Cd2ZnSe3 in I-4m2, at 1.5 GPa; r²SCAN0; calculated smallest valence-to-conduction band gap at the same k-point 2.678 eV; vs experiment: Cd2ZnSe3 (alloy, P63mc) at ambient pressure: band gap = 1.99 eV (295 K, photoluminescence)
tetragonal LaNaOSe in P4/nmm, tetragonal; DFT-LDA; calculated smallest valence-to-conduction band gap at the same k-point 2.795 eV
trigonal LiTlZrF6 in P312, trigonal, +3% equibiaxial strain in (0001), other strain components zero; hybrid DFT (HSE06); calculated smallest valence-to-conduction band gap at the same k-point 7.048 eV
triclinic ordered BaAs0.25P2.75 in P1, triclinic; hybrid DFT (HSE06); calculated smallest valence-to-conduction band gap at the same k-point 2.194 eV
rhombohedral CdO in R3m, rhombohedral; HSEsol; calculated smallest valence-to-conduction band gap at the same k-point 0.934 eV; vs experiment: CdO (Fm-3m): smallest direct gap = 2.28 eV
MgCdGe2As4 in I-4, at 3 GPa; DFT-LDA; calculated smallest valence-to-conduction band gap at the same k-point 0.357 eV
Cs2Na2ZrS3Se in P1; DFT (r2SCAN); calculated smallest valence-to-conduction band gap at the same k-point 3.592 eV
MgHg4Se5 in I-4m2; hybrid DFT (HSE06); calculated smallest valence-to-conduction band gap at the same k-point 0.426 eV